Calculated properties

Calculations on RhB (P6<sub>3</sub>/mmc, hexagonal) with r2SCAN yield a volume of 10.1 Å³/atom.

Calculations on Mo2Pt (P21/m) (no spin) with r2SCAN yield a volume of 15.4 Å³/atom.

With r²SCAN+rVV10, we obtain for Al<sub>7</sub>Sb<sub>2</sub>Te<sub>8</sub> (P1, triclinic) a volume of 32.5 Å³/atom.

With r²SCANh, we obtain for Zn<sub>16</sub>ReP<sub>7</sub>N<sub>24</sub> (P1, triclinic) a volume of 10.7 Å³/atom.

Calculations on NaAs<sub>4</sub>S<sub>6</sub>Br (C2/m, monoclinic) with HSE06+D3 yield a volume of 24.2 Å³/atom.

With r2SCAN, we obtain for ScGaSiO5 (Pnma) a volume of 12.3 Å³/atom.

Calculations on AlSb with r2SCAN yield a volume of 29.5 Å³/atom. Experiment gives AlSb (F-43m) a volume of 28.86 Å³/atom (diffraction).

Calculations on rutile-type CoO<sub>2</sub> with r2SCAN yield a volume of 8.5 Å³/atom. In the lab, CoO2 (Cm) shows a volume of 10.12 Å³/atom (diffraction).

Calculations on Mn<sub>2</sub>Ti<sub>3</sub>SnO<sub>12</sub> (P2<sub>1</sub>, monoclinic) with r²SCAN+U yield a volume of 10.1 Å³/atom.

Calculations on W<sub>2</sub>N<sub>3</sub> (R-3m, rhombohedral) with r2SCAN yield a volume of 11.2 Å³/atom.

Calculations on ReSb<sub>5</sub>O<sub>12</sub>(SO<sub>4</sub>)<sub>4</sub> (R3, rhombohedral) with r²SCAN+rVV10 yield a volume of 12.1 Å³/atom.

With r2SCAN, we obtain for Li<sub>2</sub>Ni<sub>23</sub>O<sub>24</sub> (P2/m, monoclinic) a volume of 8.9 Å³/atom.